DFT results

With PBEsol, we obtain for Hf substituting for Ga in In3GaSb4 (P-43m) (1 in 4) an a-axis lattice constant of 6.452 Å, an average distance from the dopant site to its 4 nearest neighbors of 2.786 Å and a per-atom volume change ΔV/V_0 of 1.483 %.
Calculations on Ge substituting for Si in TiSi (Cmmm) (6.25% Ge) with PBEsol yield an a-axis lattice constant of 3.608 Å, a lattice parameter b of 4.163 Å, a lattice parameter c of 3.788 Å, an average distance from the dopant site to its 12 nearest neighbors of 2.756 Å and a per-atom volume change ΔV/V_0 of 0.695 %.
With LDA, we obtain for a 2D slab of ordered YCI0.5Br0.5 an a-axis lattice constant of 3.744 Å, a lattice parameter b of 6.930 Å and a thickness t measured between outermost atomic centres of 6.732 Å.
With PBEsol, we obtain for hexagonal sodium molybdenum selenide NaMo3Se3 (P63/m) an a-axis lattice constant of 8.598 Å, a lattice parameter c of 4.463 Å, a density of 6.368 g/cm³, a mean nearest-neighbour distance of 2.684 Å and a shortest nearest-neighbor distance of 2.598 Å. Experiment gives it a = 8.655, c = 4.485 Å (Tl2Mo6Se6 type, single crystal, X-ray diffraction).
Calculations on trigonal ordered GaP0.5Sb0.5 (P3m1) with PBE yield an a-axis lattice constant of 4.132 Å and a lattice parameter c of 6.833 Å.
Calculations on Zn on the Ir site (ZnIr) in cubic iridium monosilicide (P213) (1 of 16 replaced) with PBEsol yield an a-axis lattice constant of 4.742 Å, an average distance from the dopant site to its 13 nearest neighbors of 2.736 Å and a per-atom volume change ΔV/V_0 of 0.845 %.
Calculations on Cu on the Pd site (CuPd) in cubic intermetallic LiPdGa2 (Fm-3m) (1 of 8 replaced) with PBEsol yield an a-axis lattice constant of 6.088 Å, an average distance from the dopant site to its 8 nearest neighbors of 2.613 Å and a per-atom volume change ΔV/V_0 of -0.387 %.
With r2SCAN, we obtain for triclinic TiSiC2 (P1) an a-axis lattice constant of 3.192 Å, a lattice parameter b of 3.192 Å and a lattice parameter c of 21.27 Å.
With PBEsol, we obtain for Ge on the Al site (GeAl) (site 1 of 3) in rhombohedral lutetium aluminum oxide LuAl3O6 (R3) (1 of 12 replaced) an a-axis lattice constant of 5.026 Å, a lattice parameter c of 13.17 Å, an average distance from the dopant site to its 6 nearest neighbors of 2.076 Å and a per-atom volume change ΔV/V_0 of 1.289 %.
With PBE, we obtain for PdNi (R-3m) an a-axis lattice constant of 2.691 Å, a lattice parameter c of 25.55 Å, a density of 10.27 g/cm³, a mean nearest-neighbour distance of 2.537 Å and a shortest nearest-neighbor distance of 2.440 Å.
Calculations on S substituting for N (site 2 of 6) in YScInN3 (Cm) (1 in 12) with r2SCAN yield an a-axis lattice constant of 17.43 Å, a lattice parameter b of 3.377 Å, a lattice parameter c of 5.863 Å, an average distance from the dopant site to its 6 nearest neighbors of 2.537 Å and a per-atom volume change ΔV/V_0 of 4.275 %.
Calculations on tetragonal MgB2H8 (P42nm) with r2SCAN yield an a-axis lattice constant of 5.767 Å, a lattice parameter c of 5.595 Å, a density of 0.964 g/cm³, a mean nearest-neighbour distance of 1.288 Å and a mean nearest-neighbour (NN) distance of magnesium for a coordination number of 12 of 2.218 Å. As measured, it has a = 5.44, c = 6.15 Å (synchrotron powder X-ray diffraction) and a density of 0.987 g/cm³ (δ).
Calculations on Pb substituting for Nb in NbMoN2 (P63/mmc) (1 in 8) with PBE yield an a-axis lattice constant of 2.897 Å, a lattice parameter c of 11.87 Å, an average distance from the dopant site to its 6 nearest neighbors of 2.502 Å and a per-atom volume change ΔV/V_0 of 3.065 %.
With LDA, we obtain for Ni on the Co site (NiCo) in trigonal intermetallic Co2Pd (P-3m1) (1 of 18 replaced) an a-axis lattice constant of 2.563 Å, a lattice parameter c of 6.148 Å, an average distance from the dopant site to its 12 nearest neighbors of 2.533 Å and a per-atom volume change ΔV/V_0 of -0.033 %.
With r2SCAN, we obtain for Mg on the Ga site (MgGa) in trigonal gallium(III) antimonide (P3m1) (1 of 18 replaced) an a-axis lattice constant of 4.334 Å, a lattice parameter c of 7.148 Å, an average distance from the dopant site to its 4 nearest neighbors of 2.746 Å and a per-atom volume change ΔV/V_0 of 0.773 %.
With PBEsol, we obtain for Ga3AlO6 (Cm) an a-axis lattice constant of 12.15 Å, a lattice parameter b of 3.005 Å, a lattice parameter c of 5.773 Å, a density of 5.395 g/cm³, a mean nearest-neighbour distance of 1.857 Å and a conventional unit cell angle β of 104.0 deg.
Calculations on orthorhombic silver indium ditelluride (Fdd2) with r2SCAN yield an a-axis lattice constant of 9.219 Å, a lattice parameter b of 9.221 Å, a lattice parameter c of 12.82 Å, a density of 5.824 g/cm³, a mean nearest-neighbour distance of 2.801 Å and a mean nearest-neighbour (NN) distance of indium for a coordination number of 4 of 2.820 Å. In experiments on AgInTe2 (chalcopyrite, I-42d), the density is 6.12 g/cm³ (X-ray).
With PBEsol, we obtain for tetragonal yttrium iron nickel silicide YFeNiSi2 (I-4m2) an a-axis lattice constant of 3.850 Å, a lattice parameter c of 9.722 Å, a density of 5.984 g/cm³, a mean nearest-neighbour distance of 2.410 Å and a shortest nearest-neighbor distance of 2.266 Å.
Calculations on orthorhombic ordered Sc0.5In0.5N (Pmm2) with r2SCAN yield an a-axis lattice constant of 3.253 Å, a lattice parameter b of 4.607 Å and a lattice parameter c of 9.683 Å.
Calculations on Ti on the Lu site (TiLu) in cubic lutetium dihydride (1 of 8 replaced) with r2SCAN yield an a-axis lattice constant of 4.921 Å, an average distance from the dopant site to its 8 nearest neighbors of 2.010 Å and a per-atom volume change ΔV/V_0 of -4.217 %.
Calculations on trigonal magnesium cadmium chloride MgCd2Cl6 (P-31m) with r2SCAN+D3(BJ) yield an a-axis lattice constant of 6.519 Å, a lattice parameter c of 5.818 Å, a density of 3.582 g/cm³, a mean nearest-neighbour distance of 2.539 Å and a mean spacing of neighbouring layers of 5.818 Å.
With PBEsol, we obtain for V substituting for Mo in WMoSi4 (Fddd) (1 in 4) an a-axis lattice constant of 6.377 Å, a lattice parameter b of 6.375 Å, a lattice parameter c of 15.64 Å, an average distance from the dopant site to its 10 nearest neighbors of 2.573 Å and a per-atom volume change ΔV/V_0 of -0.701 %.
With PBEsol, we obtain for trigonal NbMoCN (P3m1) an a-axis lattice constant of 2.939 Å and a lattice parameter c of 5.466 Å.
Calculations on Ge on the Zr site (GeZr) in rutile-type zirconium oxide (1 of 8 replaced) with PBEsol yield an a-axis lattice constant of 4.803 Å, a lattice parameter c of 3.200 Å, an average distance from the dopant site to its 6 nearest neighbors of 1.950 Å and a per-atom volume change ΔV/V_0 of -3.197 %.
Calculations on YGaSe3 (P3m1) with PBE+D3(BJ) yield an a-axis lattice constant of 4.003 Å, a lattice parameter c of 9.419 Å, a density of 5.026 g/cm³, a mean nearest-neighbour distance of 2.553 Å and a mean spacing of neighbouring layers of 9.419 Å.
Calculations on monoclinic In6P3Sb2As (Cm) with PBEsol yield an a-axis lattice constant of 7.492 Å, a lattice parameter b of 13.00 Å, a lattice parameter c of 7.521 Å, a density of 5.288 g/cm³, a mean nearest-neighbour distance of 2.602 Å and a conventional unit cell angle β of 109.3 deg.
Calculations on trigonal Ga3PAs2 (P3m1) with PBE yield an a-axis lattice constant of 4.008 Å and a lattice parameter c of 9.802 Å.
Calculations on tetragonal lead titanium oxide (P4mm) with PBEsol yield an a-axis lattice constant of 3.875 Å, a density of 7.998 g/cm³, a mean nearest-neighbour distance of 1.999 Å and a mean nearest-neighbour (NN) distance of lead for a coordination number of 8 of 2.645 Å. In the lab, it shows a = 3.896, c = 4.144 Å (tetragonal perovskite, 298 K) and a density of 7.96 g/cm³.
With r2SCAN, we obtain for tetragonal zirconium niobium oxide ZrNbO4 (P-4m2) an a-axis lattice constant of 3.575 Å and a lattice parameter c of 5.129 Å.
With r2SCAN, we obtain for Ag substituting for Zn in Li2Pd4ZnSn (R-3m) (1 in 4) an a-axis lattice constant of 4.372 Å, a lattice parameter c of 21.34 Å, an average distance from the dopant site to its 8 nearest neighbors of 2.742 Å and a per-atom volume change ΔV/V_0 of 1.309 %.
Calculations on Ga substituting for Cd (site 3 of 6) in Cd6Se5Te (P3m1) (1 in 18) with r2SCAN yield an a-axis lattice constant of 4.392 Å, a lattice parameter c of 21.42 Å, an average distance from the dopant site to its 4 nearest neighbors of 2.555 Å and a per-atom volume change ΔV/V_0 of -0.187 %.
Calculations on cubic cobalt magnesium chromium oxide CoMgCr4O8 (F-43m) with r2SCAN (remark: not the ground state) yield an a-axis lattice constant of 8.357 Å.